{"formula": "Pb4Sn3S7", "sg": "Imm2", "case": "-4.5% uniaxial strain along [100]", "xc": "DFT-r2SCAN", "lattice parameter a [Å]": 3.987, "b lattice parameter [Å]": 5.914, "unit cell dimension c [Å]": 30.05, "volumetric mass density [g/cm³]": 6.605, "average nearest-neighbor distance ⟨dNN⟩ [Å]": 2.898, "smallest first-neighbour distance of lead [Å]": 2.927}
{"formula": "HfZr2CoNi2Al3", "sg": "Amm2", "xc": "DFT-r2SCAN", "lattice parameter a [Å]": 3.510, "b lattice parameter [Å]": 11.76, "unit cell dimension c [Å]": 6.818, "volumetric mass density [g/cm³]": 7.296, "average nearest-neighbor distance ⟨dNN⟩ [Å]": 2.558, "smallest first-neighbour distance of aluminum [Å]": 2.423}
{"formula": "RuPd3Ir2Si3", "sg": "Amm2", "xc": "DFT-r2SCAN", "lattice parameter a [Å]": 3.722, "b lattice parameter [Å]": 10.94, "unit cell dimension c [Å]": 6.225, "volumetric mass density [g/cm³]": 11.65, "average nearest-neighbor distance ⟨dNN⟩ [Å]": 2.406}
{"formula": "V4CrRb2O13", "sg": "C2, no. 5", "xc": "PBE+U", "lattice parameter a [Å]": 11.21, "b lattice parameter [Å]": 11.48, "unit cell dimension c [Å]": 7.929, "β angle of the conventional unit cell [degrees]": 135.0}
{"formula": "AgAu8", "sg": "I4/mmm, no. 139", "case": "+1% strain applied along the [110] axis", "xc": "DFT-r2SCAN", "remark": "doubtful: the k-mesh, or the interpolation on it, may be too coarse", "lattice parameter a [Å]": 10.53, "unit cell dimension c [Å]": 2.883, "average nearest-neighbor distance ⟨dNN⟩ [Å]": 2.851, "smallest first-neighbour distance of gold [Å]": 2.848, "d_max from Au to its first coordination shell [Å]": 2.904, "average transverse strain [%]": -0.280}
{"formula": "InScTe3", "sg": "Cmc2_1, no. 36", "case": "-3% strain applied along the [100] axis", "xc": "HSE06+D3", "lattice parameter a [Å]": 4.162, "b lattice parameter [Å]": 22.24, "unit cell dimension c [Å]": 7.097, "volumetric mass density [g/cm³]": 5.486, "average nearest-neighbor distance ⟨dNN⟩ [Å]": 2.793, "smallest first-neighbour distance of tellurium [Å]": 2.733}
{"formula": "Magnéli phase V9O17", "case": "(001)-plane biaxial strain: +0.75%", "xc": "DFT-r2SCAN", "lattice parameter a [Å]": 5.447, "b lattice parameter [Å]": 7.046, "unit cell dimension c [Å]": 14.43, "volumetric mass density [g/cm³]": 4.678, "out-of-plane strain normal to (001) [%]": -0.538, "expt.": "V9O17 (P-1): a = 5.422, b = 7.014, c = 14.525 Å (single crystal, single-crystal X-ray diffraction, on the paper's own axes)"}
{"formula": "Pt5Fe", "sg": "Cmmm, no. 65", "case": "FM spin arrangement", "xc": "DFT-PBEsol", "lattice parameter a [Å]": 3.861, "b lattice parameter [Å]": 11.61, "unit cell dimension c [Å]": 3.895, "volumetric mass density [g/cm³]": 19.61, "average nearest-neighbor distance ⟨dNN⟩ [Å]": 2.694}
{"formula": "W2CoAg", "sg": "Pmm2", "case": "at 4 GPa", "xc": "DFT-r2SCAN", "lattice parameter a [Å]": 2.687, "b lattice parameter [Å]": 4.390, "unit cell dimension c [Å]": 4.868, "volumetric mass density [g/cm³]": 15.45, "average nearest-neighbor distance ⟨dNN⟩ [Å]": 2.672}
{"formula": "ordered Cd2PdGa0.5Al0.5", "sg": "P-6m2, no. 187", "case": "(0001)-plane biaxial strain: -1.2%", "xc": "DFT-r2SCAN", "lattice parameter a [Å]": 4.348, "unit cell dimension c [Å]": 8.899, "volumetric mass density [g/cm³]": 8.653, "average nearest-neighbor distance ⟨dNN⟩ [Å]": 2.689, "smallest first-neighbour distance of palladium [Å]": 2.510, "d_max from Pd to its first coordination shell [Å]": 2.946}
{"formula": "Ni4PtFe3", "sg": "C2/m, no. 12", "case": "(010)-plane biaxial strain: -1.5%", "xc": "DFT-PBEsol", "lattice parameter a [Å]": 7.888, "b lattice parameter [Å]": 3.624, "unit cell dimension c [Å]": 7.050, "volumetric mass density [g/cm³]": 11.01, "average nearest-neighbor distance ⟨dNN⟩ [Å]": 2.434, "smallest first-neighbour distance of iron [Å]": 2.417}
{"formula": "Pd6CoFe", "sg": "P4/mmm, no. 123", "case": "(001)-plane biaxial strain: -1.5%", "xc": "DFT-PBEsol", "lattice parameter a [Å]": 3.752, "unit cell dimension c [Å]": 7.780, "volumetric mass density [g/cm³]": 11.42, "average nearest-neighbor distance ⟨dNN⟩ [Å]": 2.653, "smallest first-neighbour distance of cobalt [Å]": 2.653, "d_max from Co to its first coordination shell [Å]": 2.699}
{"formula": "NaLuAg2Cl6", "sg": "R3", "case": "at 6 GPa", "xc": "DFT-PBEsol", "lattice parameter a [Å]": 6.416, "unit cell dimension c [Å]": 17.81, "volumetric mass density [g/cm³]": 4.916, "average nearest-neighbor distance ⟨dNN⟩ [Å]": 2.537, "average distance from the Lu site to its 6 nearest neighbors [Å]": 2.532}
{"formula": "Ga3PtCd3Ge2", "sg": "P-62m, no. 189", "case": "3 GPa", "xc": "DFT-r2SCAN", "lattice parameter a [Å]": 6.903, "unit cell dimension c [Å]": 4.021, "volumetric mass density [g/cm³]": 8.876, "average nearest-neighbor distance ⟨dNN⟩ [Å]": 2.679, "smallest first-neighbour distance of gallium [Å]": 2.638, "d_max from Ga to its first coordination shell [Å]": 3.161}
{"formula": "Ga2HfF8", "sg": "C2/m, no. 12", "xc": "DFT-PBEsol", "lattice parameter a [Å]": 8.584, "b lattice parameter [Å]": 7.091, "volumetric mass density [g/cm³]": 4.961, "β angle of the conventional unit cell [degrees]": 93.43}
{"formula": "MnRb2CsO4", "sg": "I-42m, no. 121", "xc": "DFT-HSE06", "lattice parameter a [Å]": 6.733, "unit cell dimension c [Å]": 7.712, "volumetric mass density [g/cm³]": 4.016, "average nearest-neighbor distance ⟨dNN⟩ [Å]": 2.144}
{"formula": "Al5AgW2Nb", "sg": "C2, no. 5", "xc": "DFT-r2SCAN", "lattice parameter a [Å]": 4.480, "b lattice parameter [Å]": 9.854, "unit cell dimension c [Å]": 6.870, "volumetric mass density [g/cm³]": 8.145, "average nearest-neighbor distance ⟨dNN⟩ [Å]": 2.624, "β angle of the conventional unit cell [degrees]": 109.0}
{"formula": "As3N5", "sg": "C2/c", "xc": "DFT-r2SCAN", "lattice parameter a [Å]": 8.830, "b lattice parameter [Å]": 6.212, "unit cell dimension c [Å]": 9.901, "volumetric mass density [g/cm³]": 4.009, "average nearest-neighbor distance ⟨dNN⟩ [Å]": 1.733, "β angle of the conventional unit cell [degrees]": 115.9}
{"formula": "LaPdInGa2", "sg": "Imm2", "case": "+4.5% biaxial strain in the (100) plane", "xc": "DFT-r2SCAN", "lattice parameter a [Å]": 4.205, "b lattice parameter [Å]": 4.688, "unit cell dimension c [Å]": 11.52, "volumetric mass density [g/cm³]": 7.306, "average nearest-neighbor distance ⟨dNN⟩ [Å]": 2.706, "smallest first-neighbour distance of indium [Å]": 2.715}
{"formula": "In4SbSe3", "sg": "I4/mmm, no. 139", "case": "(001)-plane biaxial strain: +1%", "xc": "DFT-r2SCAN", "lattice parameter a [Å]": 5.985, "unit cell dimension c [Å]": 11.69, "volumetric mass density [g/cm³]": 6.487, "average nearest-neighbor distance ⟨dNN⟩ [Å]": 2.909, "smallest first-neighbour distance of selenium [Å]": 2.868, "d_max from Se to its first coordination shell [Å]": 2.993}
{"formula": "Ge2H2Cl4", "sg": "P2_1/c, no. 14", "xc": "r²SCAN+rVV10", "lattice parameter a [Å]": 7.108, "b lattice parameter [Å]": 6.555, "unit cell dimension c [Å]": 8.161, "volumetric mass density [g/cm³]": 2.617, "average nearest-neighbor distance ⟨dNN⟩ [Å]": 1.835, "β angle of the conventional unit cell [degrees]": 105.3}
{"formula": "Mg2CdGeO4", "sg": "Cm", "xc": "rev-vdW-DF2", "lattice parameter a [Å]": 4.369, "b lattice parameter [Å]": 4.264, "unit cell dimension c [Å]": 10.95, "volumetric mass density [g/cm³]": 4.846, "average nearest-neighbor distance ⟨dNN⟩ [Å]": 2.057, "β angle of the conventional unit cell [degrees]": 91.39}
{"formula": "ordered In0.5Ga0.5TaO4", "sg": "Cm, no. 8", "xc": "DFT-HSE06", "lattice parameter a [Å]": 12.93, "b lattice parameter [Å]": 3.840, "unit cell dimension c [Å]": 6.773, "volumetric mass density [g/cm³]": 6.987, "average nearest-neighbor distance ⟨dNN⟩ [Å]": 1.916, "β angle of the conventional unit cell [degrees]": 107.5}
{"formula": "Ba3SSe2", "sg": "P-3m1, no. 164", "xc": "DFT-HSE06", "lattice parameter a [Å]": 4.633, "unit cell dimension c [Å]": 11.36, "volumetric mass density [g/cm³]": 4.735, "average nearest-neighbor distance ⟨dNN⟩ [Å]": 3.265, "smallest first-neighbour distance of selenium [Å]": 3.300, "d_max from Se to its first coordination shell [Å]": 3.301}